Crystal; Space group; Case; lab value; Theory; Remark; Result
CaIr₂Nb₂; I4/mmm; -; -; HSE06; without LO-TO splitting; highest phonon wavenumber at q = 0 (without LO–TO splitting) 259 cm⁻¹
CSi₇; Pmm2; -; -; HSE06; -; average volume per atom 17 A^3/atom
CaPtSrZn; F4̄3m; -; -; r2SCAN; -; "frequency of the lowest Γ-point optical mode (negative values denote imaginary frequencies) 59.48 cm⁻¹; electron-phonon coupling strength λ 0.580; mean free path of electrons at room temperature 5.457 nm"
Ba₂O₅RbTa; Immm; -; -; SevenNet-l3i5 (machine-learned potential); -; average volume per atom 18 A^3/atom
Bi₂Ge₂S₅; P3̄m1; -; -; r²SCAN+rVV10; -; CBM effective mass 0.23 mₑ
Cu₆IrSc; Fm3̄m; -; -; vdW-DF-C09; -; N(E) within ~0.2 eV of EF 0.480 states/eV per atom
Ge₃HfPt₂; Pm; -; -; PBEsol; -; bulk modulus B 106 GPa
Ag₂BaSe₄Si; I4̄2m; -; -; HSE06; -; E_form -0.9 eV per atom
AlHf₂; P6̄2m; -; -; r²SCAN+rVV10; -; average volume per atom 20 A^3/atom
RuV₅; Cmmm; under biaxial strain of +1.5% in the (100) plane, other dimensions fixed; -; SG4; -; "N(E) within ~0.2 eV of EF 1.036 states/eV per atom; energy relative to the unstrained structure 8.397 meV/atom; half-trace of the in-plane stress tensor (compression negative) 6.907 GPa"
CoNb₁₀Rh; C2/m; (100) plane strained biaxially by -3%; -; PET-OMat-S (machine-learned potential); without LO-TO splitting; highest phonon wavenumber at q = 0 (without LO–TO splitting) 253 cm⁻¹
rutile-type IrO₂; -; +3.38% shear, axes [100] and [001]; -; WC; -; "N(E) within ~0.2 eV of EF 0.480 states/eV per atom; energy relative to the unstrained structure 4.235 meV/atom; shearing stress (τ) 3.793 GPa"
AsAuTe₄; C2/m; uniaxial [100] strain of +0.75%; -; HSE06; -; calculated band gap 0.0 eV
BiCu₄Sn; F4̄3m; -; -; PET-MAD-S 1.6 (machine-learned potential); without LO-TO splitting; highest phonon wavenumber at q = 0 (without LO–TO splitting) 216 cm⁻¹
BaCaCu₂Si₂; P3̄m1; -; -; N12; doubtful: it relaxed to a cell whose proportions differ from the given one's by over 8%; calculated band gap 0.0 eV
In2GaBP4; Pmm2; -; -; HSE06; -; average volume per atom 20 A^3/atom
CoPtRh₂; I4̄m2; -; -; AM05; -; "N(E) within ~0.2 eV of EF 1.464 states/eV per atom; average Fermi velocity 2.934 10⁵ m/s; spin polarization ratio near the Fermi energy -17.86 %; largest local magnetic moment (spin contribution) 1.836 μ_B"
CdLiRbS₂; I4̄m2; -; -; PET-MAD-S 1.6+D3(BJ) (machine-learned potential); -; bulk modulus B 29 GPa
D03 Fe₃Ga; -; under 6 GPa; Fe3Ga (Fm-3m) at ambient pressure: ordered moment 2.18 μB (for Fe, 298 K, site D); r²SCAN+SOC; -; "N(E) within ~0.2 eV of EF 0.902 states/eV per atom; largest local magnetic moment (spin contribution) 2.616 μ_B; maximum absolute local orbital moment 0.072 μ_B"
GeLiOsV; F4̄3m; -; -; PBEsol; without LO-TO splitting; highest phonon wavenumber at q = 0 (without LO–TO splitting) 458 cm⁻¹
AlB2-type B₂Ta; P6/mmm; (101̄0) plane strained biaxially by +2.4%; unstrained B2Ta (P6/mmm): volume 8.90 Å³/atom (diffraction); vdW-DF-cx; -; average volume per atom 9 A^3/atom
B2 RuSi; -; uniaxial [111] strain of -3.6%; -; vdW-DF-cx; -; frequency of the lowest Γ-point optical mode (negative values denote imaginary frequencies) 195.5 cm⁻¹
AsB₂In₂Sb₃; Pmm2; -; -; r2SCAN; without LO-TO splitting; highest phonon wavenumber at q = 0 (without LO–TO splitting) 509 cm⁻¹
Ca₄MgSe₅; R3̄m; -; -; HSE06; -; calculated band gap 3.0 eV
MoRhCu; Imm2; -; -; PBEsol; -; frequency of the lowest Γ-point optical mode (negative values denote imaginary frequencies) 153.6 cm⁻¹
CuNbRhRu; Pmmm; at the lattice parameters of NbRuNiCu; -; HSE06; -; calculated band gap 0.0 eV
Ba₂F₂Te₂Zn; P4̄m2; -; -; r2SCAN; -; average volume per atom 27 A^3/atom
B₄NP₃; Imm2; -; -; LDA; without LO-TO splitting; highest phonon wavenumber at q = 0 (without LO–TO splitting) 1222 cm⁻¹
NbNi₄V; Cmmm; -; -; SG4; -; average volume per atom 12 A^3/atom
Pt₃Ti; I4/mmm; -; -; PBEsol; -; "ρph(300 K) in the ab plane 25.97 micro-ohm cm; c-axis resistivity due to electron-phonon scattering at room temperature 13.15 micro-ohm cm; electron-phonon coupling strength λ 0.264; mean free path of electrons at room temperature 8.534 nm"
MgSe; Cmc21; -; -; PBEsol; -; average volume per atom 26 A^3/atom
MgPb₂S₂Se; I4/mmm; -; -; r2SCAN; -; E_form -0.9 eV per atom